{"formula": "ordered ZrSi0.5Ge0.5O4", "sg": "I-4m2, tetragonal", "xc": "DFT-HSE06", "computed band gap [eV]": 6.45}
{"formula": "In3PAs2", "sg": "Imm2, orthorhombic", "xc": "DFT (LDA)", "ΔE_f [eV per atom]": -0.20}
{"formula": "Ru2Si3", "sg": "P6_3/mmc, hexagonal", "xc": "PBEsol+DMFT", "largest long-lived d-shell local moment in the paramagnetic state [μ_B]": 0.050, "largest instantaneous d-electron local moment [μ_B]": 1.398, "QP mass enhancement": 1.096}
{"formula": "PbRhF6", "sg": "R-3, rhombohedral", "xc": "N12", "net spin moment [Bohr magnetons per atom]": 0.12}
{"formula": "ReWCr10", "sg": "C2/m, monoclinic", "xc": "TM", "remark": "doubtful: the run may have ended in a false, metastable or unconverged electronic or spin state", "DOS near E_F (about ±0.4 eV) [states/eV per atom]": 0.932, "maximum local spin moment [μ_B]": 0.001}
{"formula": "CuF3", "sg": "P6322", "case": "-1% biaxial strain in the (10-10) plane", "xc": "PET-MAD-S 1.6 (machine-learned potential)", "volume per atom [Å3/atom]": 10.5}
{"formula": "GeTiO4", "sg": "Cc", "case": "+2% biaxial strain in the (100) plane", "xc": "DFT-PBEsol", "remark": "without LO-TO splitting", "highest Γ-point phonon frequency [cm^-1]": 1003}
{"formula": "Pb6CdSTe6", "sg": "R3m, rhombohedral", "case": "biaxially strained by -0.75% in the (0001) plane", "xc": "DFT-r2SCAN", "remark": "without LO-TO splitting", "highest Γ-point phonon frequency [cm^-1]": 191}
{"formula": "Y2S", "sg": "P6_3mc, hexagonal", "case": "cell parameters taken from Sc2S", "xc": "DFT-r2SCAN", "mean nearest-neighbour (NN) spacing [angstrom]": 2.576, "mean distance d_avg of the 3 nearest atoms from the Y site [angstrom]": 2.577}
{"formula": "1T-SnSe2", "sg": "P-3m1, trigonal", "experiment": "volume 25.73 Å³/atom (diffraction)", "xc": "r2SCAN+rVV10", "volume per atom [Å3/atom]": 26.3}
{"formula": "InHfZn", "sg": "I4mm, tetragonal", "xc": "OFR2", "DOS near E_F (about ±0.2 eV) [states/eV per atom]": 0.498, "⟨v_F⟩ [10⁵ m/s]": 5.403}
{"formula": "TeSe3O8", "sg": "Ama2, orthorhombic", "case": "-3% uniaxial deformation along [010]", "xc": "PET-OMat-S+D3(BJ) (machine-learned potential)", "lowest zone-center optical phonon frequency (negative if imaginary) [cm^-1]": -48.87}
{"formula": "Si2GeSSe5", "sg": "P3m1, trigonal", "xc": "rVV10", "remark": "without LO-TO splitting", "highest Γ-point phonon frequency [cm^-1]": 437}
{"formula": "ordered Mg0.4Zn0.6S", "sg": "Imm2, orthorhombic", "xc": "PET-OMAD-S (machine-learned potential)", "lattice thermal conductivity at 300 K, averaged over x, y and z [W/(m·K)]": 12.96, "mean phonon thermal conductivity κ_ph at 300 K, excluding phonon-isotope scattering [W/(m·K)]": 13.43}
{"formula": "FeCu2Sn4", "sg": "I4/mmm, tetragonal", "xc": "DFT-r2SCAN", "computed band gap [eV]": 0.00}
{"formula": "Pb2MgSnTe4", "sg": "P4mm", "xc": "DFT-HSE06", "remark": "doubtful", "conduction-band effective mass [mₑ]": 0.29}
{"formula": "BaCa2P2", "sg": "P-3m1, trigonal", "xc": "SCAN", "computed E_g^dir [eV]": 1.821}
{"formula": "HfS", "sg": "P6_3/mmc, hexagonal", "xc": "SCAN+rVV10", "DOS near E_F (about ±0.2 eV) [states/eV per atom]": 0.268, "⟨v_F⟩ [10⁵ m/s]": 5.478}
{"formula": "ordered Sn0.25Ge0.375Si0.375", "sg": "R3m, rhombohedral", "xc": "DFT-PBEsol", "elastic modulus C33 [GPa]": 140.0, "elastic modulus C44 [GPa]": 37.90, "Voigt-Reuss-Hill Poisson ratio ν_VRH": 0.243, "Vickers hardness (empirical model) [GPa]": 6.167, "polycrystalline longitudinal sound velocity [km/s]": 5.125, "polycrystalline transverse sound velocity [km/s]": 2.987}
{"formula": "Pt9MgAl2", "sg": "P-3m1, trigonal", "case": "cell parameters taken from Pt9Al2Ga", "xc": "DFT-PBEsol", "DOS near E_F (about ±0.4 eV) [states/eV per atom]": 0.625}
{"formula": "RbCdAsBr3Cl3", "sg": "P1", "xc": "DFT-PBEsol", "modulus of rigidity (Hill average) [GPa]": 5.28, "Young's modulus (Voigt–Reuss–Hill average) [GPa]": 14.09, "Voigt-Reuss-Hill Poisson ratio ν_VRH": 0.334, "polycrystalline longitudinal sound velocity [km/s]": 2.470, "polycrystalline transverse sound velocity [km/s]": 1.232}
{"formula": "YCuSnSe2S", "sg": "Cc", "case": "+2.4% biaxial strain in the (100) plane", "xc": "B3LYP", "computed E_g^dir [eV]": 2.601}
{"formula": "ZrTiAgIn", "sg": "P4mm, tetragonal", "xc": "DFT-HSE06", "computed band gap [eV]": 0.00}
{"formula": "RbOsF6", "sg": "R-3m, rhombohedral", "xc": "vdW-DF-C09", "net spin moment [Bohr magnetons per atom]": 0.38}